First-principles data

TiV2RuN4 [P-3m1]; DFT-PBEsol; volume 8.9 Å³/atom
Mn2BiS [R-3m]; DFT (r2SCAN); density of states within about 0.2 eV of the Fermi level 0.313 states/eV per atom; mean Fermi velocity 5.998 10⁵ m/s; spin polarisation near the Fermi level -4.71 %; largest spin moment on one atom 4.372 μB
FeCo2Ga4 [I4/mmm]; hybrid DFT (HSE06); calculated band gap 0.00 eV
Mo3Al2 [P4/mbm]; MS0; density of states within about 0.2 eV of the Fermi level 0.753 states/eV per atom
L12 Fe3Ga [Pm-3m], (001)-plane biaxial strain: +2%; DFT-PBEsol; density of states within about 0.2 eV of the Fermi level 0.523 states/eV per atom; mean Fermi velocity 2.735 10⁵ m/s; spin polarisation near the Fermi level -11.22 %; largest spin moment on one atom 2.393 μB; energy relative to the unstrained cell 2.070 meV/atom; mean in-plane stress, positive in tension 1.435 GPa; vs measured: unstrained Fe3Ga (Fm-3m): ordered moment = 1.7 μB (for Fe)
Mg3VO4 [P2/c], biaxially strained by -3.6% in the (100) plane, cell otherwise fixed; hybrid DFT (HSE06); net magnetic moment 0.00 μB/atom
Mg2Mn2Ti [I4/mmm]; WC (remark: doubtful); density of states within about 0.2 eV of the Fermi level 0.825 states/eV per atom; spin polarisation near the Fermi level -34.34 %; largest spin moment on one atom 2.979 μB
delafossite AgAlO2 [R-3m], +1.6% biaxial strain in the (10-10) plane; hybrid DFT (HSE06); calculated band gap 2.64 eV; vs measured: unstrained AgAlO2 (3-layer polytype, R-3m): band gap = 3.2 eV (powder, diffuse reflectance)